Calculated properties

C₂₃H₁₁F₅O₂S₂ [No. 2], at 1.5 GPa by PET-OMat-S+D3(BJ) (machine-learned potential) => atomic volume 9.8 Å^3/atom [measured: C23H11F5O2S2 (P-1) at ambient pressure: volume 11.21 Å³/atom (293 K, diffraction)]
Ca₂Ru₂Zn [No. 71] by vdW-DF3-opt2 => D(E) averaged from about 0.2 eV below to about 0.2 eV above EF 0.391 states/eV per atom
Li₃MgO [No. 221] by MACE-MPA-0 (machine-learned potential) (remark: without LO-TO splitting) => highest Γ-point phonon frequency 403 cm^-1
Bi₂Tl [No. 191] by PBEsol+SOC => D(E) averaged from about 0.2 eV below to about 0.2 eV above EF 0.471 states/eV per atom, ⟨vF⟩ 9.301 10⁵ m/s
O₄Ru [No. 15], -1% biaxial strain in the (001) plane by optB88-vdW => computed band gap Eg 2.28 eV
alpha-PbO2-type O₂Sn, -3% biaxial strain in the (100) plane by DFT (PBEsol) => reciprocal of the direction-averaged inverse hole effective mass 1.275 m0, median ħω of optical transitions 8.525 eV, E_strain 15.35 meV per atom, ⟨σ∥⟩ (tension positive) -6.771 GPa
Fe2Rh3Pt2Ni [Amm2] by PET-OMat-S (machine-learned potential) => lowest optical phonon frequency at Γ (imaginary shown as negative) 88.47 cm^-1
CI₂Se₄ [No. 33] by HISS => computed direct gap Eg,dir 2.801 eV, reciprocal of the direction-averaged inverse hole effective mass 1.504 m0
Ba₃CrO₉Ta₂ [No. 164], -2% uniaxial strain along [0001] by r2SCAN meta-GGA => D(E) averaged from about 0.4 eV below to about 0.4 eV above EF 0.138 states/eV per atom, spin polarisation in the vicinity of the Fermi level -68.24 %, largest local magnetic moment (spin contribution) 2.311 μB, E_strain 4.481 meV per atom, σ (uniaxial, tension positive) -5.469 GPa
In₂Se₃ [No. 166], on the lattice of In2S3 by rev-vdW-DF2 => D(E) averaged from about 0.2 eV below to about 0.2 eV above EF 0.156 states/eV per atom
Li₂S [No. 194] by PET-OMat-S (machine-learned potential) => atomic volume 15.7 Å^3/atom [measured: Li2S (Fm-3m): volume 15.62 Å³/atom (diffraction)]
Cd₃Cr [No. 221] by LAK (remark: not the ground state) => atomic volume 21.7 Å^3/atom
Al₆In₂Mn [No. 190] by PBEsol+SOC => magnetic moment 0.33 Bohr magnetons per atom
CsHg₂Te₄Tl [No. 23] by r2SCAN meta-GGA => electron effective mass 0.34 m0
CrO2 [R3m] by PBEsol+DMFT => computed band gap Eg 0.23 eV
As₃Cl₃S₂Se [No. 1], P1 order with 53% unlike pairs by HSE06+D3(BJ) => computed band gap Eg 2.23 eV
Ga₆InP₇ [No. 119], +2% biaxial strain in the (110) plane, other dimensions held by HSE06 hybrid DFT => computed direct gap Eg,dir 2.058 eV, E_strain 9.537 meV per atom, ⟨σ∥⟩ (tension positive) 3.647 GPa
Ga₂Mn₅Sn [No. 119] by DFT (PBEsol) (remark: not the ground state) => ΔHf 0.07 eV/atom
Au₂Nb₂S₅Se [No. 8] by MS-B86bl (remark: doubtful: it includes the strain energy of another functional's geometry) => ΔHf -0.49 eV/atom
C₁₀H₆S₂ [No. 2], at 0.5 GPa by rVV10 (remark: doubtful) => reciprocal of the direction-averaged inverse hole effective mass 2.779 m0
SnReS4 [Pmma] by WC (remark: doubtful: the cells may differ in a second way, such as a distortion that only some of them made, so their differences needn't come from the stated change) => atomic volume 19.8 Å^3/atom
GaHf₄S₈ [No. 216] by r2SCAN meta-GGA => atomic volume 21.6 Å^3/atom
Si₂Sn [No. 139] by PET-MAD-S 1.6 (machine-learned potential) => ΔHf 0.60 eV/atom
Mg2CdSnSe4 [Pmmm] by HSE06 hybrid DFT => D(E) averaged from about 0.4 eV below to about 0.4 eV above EF 0.036 states/eV per atom
Ga₃GdPd₂ [No. 191] by DFT (PBEsol) => D(E) averaged from about 0.2 eV below to about 0.2 eV above EF 0.404 states/eV per atom, spin polarisation in the vicinity of the Fermi level -11.17 %, largest local magnetic moment (spin contribution) 6.990 μB
Al₆CaSc [No. 123] by WC => computed band gap Eg 0.00 eV
TaCr3S8 [R-3m], spins up-up-down by DFT-LDA => magnetic moment 0.16 Bohr magnetons per atom
Ga7P2As3Sb2 [R3m] by PET-MAD-S 1.6+D3(BJ) (machine-learned potential) => lowest optical phonon frequency at Γ (imaginary shown as negative) 32.85 cm^-1
Ge4Sn4S2Te5Se [P2/m], -1.5% biaxial strain in the (001) plane by SOGGA => atomic volume 24.9 Å^3/atom
BaO₂Zn [No. 152], +2% uniaxial strain along [0001] by r2SCANh => computed band gap Eg 3.61 eV
FeGe₂ [No. 123], spins ferromagnetic by MS0 => computed band gap Eg 0.00 eV [measured: FeGe2 (I4/mcm): band gap 0 eV (metallic, no gap)]
Ag₂CuFeO₈Sb₂ [No. 81] by DFT (PBEsol) => VRH shear modulus G 10.05 GPa, isotropic Young's modulus in the Voigt–Reuss–Hill (VRH) scheme 28.29 GPa, elastic stiffness c11 146.1 GPa, elastic stiffness c12 80.38 GPa, elastic stiffness c13 38.01 GPa, elastic stiffness c33 31.60 GPa